Calculated properties

With DFT (PBE), we obtain for MoNb2HfN4 [P2/m] (under biaxial strain of +3% in the (001) plane) an electronic DOS in a window of about ±0.2 eV centered on the Fermi energy of 0.345 states/eV per atom. With AM05, we obtain for VNbO4 [Cmmm] an electronic DOS in a window of about ±0.2 eV centered on the Fermi energy of 0.577 states/eV per atom, a DOS spin polarization near E_F of 83.48 % and a largest local spin magnetic moment μ_spin of 1.523 μ_B. Calculations on PtPdSi2 [Pmc21] (+1.5% shear strain between [010] and [100]) with SCAN yield an electronic DOS in a window of about ±0.2 eV centered on the Fermi energy of 0.243 states/eV per atom. With DFT-LDA, we obtain for BaPb [Cmcm] an electronic DOS in a window of about ±0.2 eV centered on the Fermi energy of 0.404 states/eV per atom. Calculations on Si3CGe2 [Imm2] (under biaxial strain of +1.5% in the (001) plane) with DFT (PBE) yield an electronic DOS in a window of about ±0.2 eV centered on the Fermi energy of 0.075 states/eV per atom. Calculations on ZrW2 [Fd-3m] (+2.4% uniaxial strain along [111]) with DFT (PBEsol) yield an electronic DOS in a window of about ±0.2 eV centered on the Fermi energy of 0.456 states/eV per atom, a strain energy of 8.149 meV atom⁻¹ and a uniaxial tensile stress (negative in compression) of 6.184 GPa. With DFT (PBE), we obtain for TaZrC2 [Pmmm] an electronic DOS in a window of about ±0.2 eV centered on the Fermi energy of 0.424 states/eV per atom. With r2SCAN+D3(BJ), we obtain for TiWSSe3 [P3m1] an electronic DOS in a window of about ±0.2 eV centered on the Fermi energy of 0.313 states/eV per atom. With r2SCAN meta-GGA, we obtain for ferric oxide [R-3c] an electronic DOS in a window of about ±0.2 eV centered on the Fermi energy of 0.933 states/eV per atom, a DOS spin polarization near E_F of -34.34 % and a largest local spin magnetic moment μ_spin of 2.901 μ_B. In experiments on it, the ordered moment is 4.6 μB (for Fe). With DFT (PBEsol), we obtain for tetragonal tungsten disilicide (uniaxially strained by +1% along [001]) an electronic DOS in a window of about ±0.2 eV centered on the Fermi energy of 0.091 states/eV per atom, a strain energy of 2.061 meV atom⁻¹ and a uniaxial tensile stress (negative in compression) of 4.986 GPa. With PBE+D3(BJ), we obtain for SnVS3Se [P3m1] (shear strain of +1.2% between the [11-20] and [1-100] directions) (remark: doubtful: the average over energy may be far from the value at the Fermi level itself, and can even change the other way) an electronic DOS in a window of about ±0.2 eV centered on the Fermi energy of 0.259 states/eV per atom. With WC, we obtain for ordered W0.5Mo0.5N [P-3m1] (under biaxial strain of +2.4% in the (10-10) plane, other dimensions fixed) an electronic DOS in a window of about ±0.2 eV centered on the Fermi energy of 0.484 states/eV per atom, a ⟨v_F⟩ of 6.897 10⁵ m/s, a strain energy of 33.32 meV atom⁻¹ and a mean in-plane stress σ_∥ (positive = tensile) of 20.70 GPa. With PW91, we obtain for Co [Fm-3m] an electronic DOS in a window of about ±0.2 eV centered on the Fermi energy of 1.187 states/eV per atom, a ⟨v_F⟩ of 3.714 10⁵ m/s, a DOS spin polarization near E_F of -73.84 % and a largest local spin magnetic moment μ_spin of 1.734 μ_B. In experiments on Co (cubic close-packed (fcc), nanocrystalline, Fm-3m), the ordered moment is 1.8 μB (film, 21.6 nm, for Co, 300 K, SQUID magnetometry). With DFT (PBE), we obtain for SnPdAg [I4/mmm] (keeping the AgAuSn lattice) an electronic DOS in a window of about ±0.2 eV centered on the Fermi energy of 0.430 states/eV per atom. With PBE+D3(BJ), we obtain for AlGa3N3P [P3m1] (under biaxial strain of +1.5% in the (0001) plane) an electronic DOS in a window of about ±0.2 eV centered on the Fermi energy of 0.059 states/eV per atom. Calculations on Sn2NiCu2Ag3 [Pmm2] (under biaxial strain of -1.5% in the (001) plane) with DFT-LDA yield an electronic DOS in a window of about ±0.2 eV centered on the Fermi energy of 0.339 states/eV per atom, a strain energy of 3.217 meV atom⁻¹ and a mean in-plane stress σ_∥ (positive = tensile) of -2.171 GPa. Calculations on FeB-type TiSi [Pnma] (+1% uniaxial strain along [001]) with LDA (VWN) yield an electronic DOS in a window of about ±0.2 eV centered on the Fermi energy of 0.328 states/eV per atom. With BLYP, we obtain for ZrRu2CaO6 [R32] an electronic DOS in a window of about ±0.2 eV centered on the Fermi energy of 0.527 states/eV per atom, a DOS spin polarization near E_F of -53.75 % and a largest local spin magnetic moment μ_spin of 0.697 μ_B. With r2SCAN meta-GGA, we obtain for face-centered cubic palladium an electronic DOS in a window of about ±0.2 eV centered on the Fermi energy of 2.078 states/eV per atom, a ⟨v_F⟩ of 2.878 10⁵ m/s and a melting point of 1528 K. In the lab, it shows a melting point of 1549 °C. Calculations on Cu2AgCo [P2/m] with DFT (PBE) yield an electronic DOS in a window of about ±0.2 eV centered on the Fermi energy of 0.840 states/eV per atom, a ⟨v_F⟩ of 2.965 10⁵ m/s, a DOS spin polarization near E_F of -63.17 % and a largest local spin magnetic moment μ_spin of 1.559 μ_B. Calculations on CrMoW2N4 [P-3m1] (uniaxially strained by +1.5% along [11-20]) with DFT (PBEsol) (remark: doubtful) yield an electronic DOS in a window of about ±0.2 eV centered on the Fermi energy of 0.463 states/eV per atom, a strain energy of 3.597 meV atom⁻¹ and a uniaxial tensile stress (negative in compression) of 8.335 GPa. Calculations on a two-dimensional crystal of MoVS2Se2 with DFT (PBEsol) yield an electronic DOS in a window of about ±0.2 eV centered on the Fermi energy of 0.468 states/eV per atom. With DFT (PBE), we obtain for GeSnPCl [R3m] an electronic DOS in a window of about ±0.2 eV centered on the Fermi energy of 0.084 states/eV per atom. Calculations on CrMgPBr [Pmm2] with LDA (VWN) yield an electronic DOS in a window of about ±0.2 eV centered on the Fermi energy of 0.405 states/eV per atom, a ⟨v_F⟩ of 2.786 10⁵ m/s, a DOS spin polarization near E_F of 99.95 % and a largest local spin magnetic moment μ_spin of 3.324 μ_B. Calculations on Pb4Si3C [P3m1] with DFT (PBE) yield an electronic DOS in a window of about ±0.2 eV centered on the Fermi energy of 0.272 states/eV per atom. With vdW-DF, we obtain for TiVC2 [R-3m] (+2% biaxial strain in the (11-20) plane) an electronic DOS in a window of about ±0.2 eV centered on the Fermi energy of 0.451 states/eV per atom and a ⟨v_F⟩ of 3.810 10⁵ m/s. Calculations on Hf3Se4Te2 [P3m1] with optB88-vdW yield an electronic DOS in a window of about ±0.2 eV centered on the Fermi energy of 0.130 states/eV per atom. Calculations on B20 PtAl [P2_13] with DFT (PBE) (remark: doubtful) yield an electronic DOS in a window of about ±0.2 eV centered on the Fermi energy of 0.165 states/eV per atom. With DFT-LDA, we obtain for copper thiochromite [C2/m] (remark: not the ground state) an electronic DOS in a window of about ±0.2 eV centered on the Fermi energy of 0.669 states/eV per atom, a DOS spin polarization near E_F of 7.85 % and a largest local spin magnetic moment μ_spin of 1.095 μ_B. Calculations on Cu2Ir [P-3m1] (under biaxial strain of -3% in the (0001) plane) with DFT (PBEsol) yield an electronic DOS in a window of about ±0.2 eV centered on the Fermi energy of 0.581 states/eV per atom and a strain energy of 42.26 meV atom⁻¹. With DFT-LDA, we obtain for ScTaB2 [Pmn21] (-0.75% uniaxial strain along [010]) an electronic DOS in a window of about ±0.2 eV centered on the Fermi energy of 0.524 states/eV per atom. With AM05, we obtain for manganese aluminum boride MAB phase [Cmmm] an electronic DOS in a window of about ±0.2 eV centered on the Fermi energy of 0.559 states/eV per atom, a DOS spin polarization near E_F of 20.80 % and a largest local spin magnetic moment μ_spin of 0.362 μ_B. In experiments on it, the ordered moment is 0.71 μB (for Mn, 1.6 K, neutron powder diffraction).